| Formula | Symmetry | Case | Functional | Remark | Result | observed |
|---|---|---|---|---|---|---|
| Na3MnH6 | R-3 | -2.4% biaxial strain in the (11-20) plane | PBEsol+SOC | - | largest single-site spin moment (m$_{max}$) 2.092 μ_B; largest magnitude of the atomic orbital moment μ$_L$ 0.077 μ_B | - |
| ScGdO$_2$ | R$\bar{3}$m | under 12 GPa | DFT-r2SCAN | - | largest single-site spin moment (m$_{max}$) 6.901 μ_B | - |
| NiBa$_3$O$_4$ | R$\bar{3}$c | uniaxially strained by +2.4% along [11$\bar{2}$0] | r²SCAN+rVV10 | - | largest single-site spin moment (m$_{max}$) 1.377 μ_B | - |
| wolframite-type NiMoO4 | P2/c | -1% biaxial strain in the (010) plane | HSE12s | not the ground state | largest single-site spin moment (m$_{max}$) 1.798 μ_B; strain energy per atom 1.993 meV/atom; mean in-plane stress σ$_∥$ (positive = tensile) -3.086 GPa | unstrained NiMoO4 (C2/m): ordered moment = 1.45 μB (for Ni, 1.5 K, neutron powder diffraction) |